First-principles data

Q: What does rev-vdW-DF2 give for 2H-S₂W (space group P6₃/mmc, no. 194) (+1.2% shear strain between [11-20] and [1-100])?
A: The hole effective mass (harmonic mean over directions) is 0.710 m₀.
As measured, S2W (single-layer 2H, P63/mmc) has a hole mass of 0.45 m_e (monolayer, doped, 85 K, ARPES).

Q: What does PBEsol give for Co₃RuW₂ (space group R3̄m, no. 166) (remark: doubtful: two programs disagree under PBEsol)?
A: The extinction coefficient at 589 nm is 4.503 and the extinction coefficient at 193 nm is 2.621.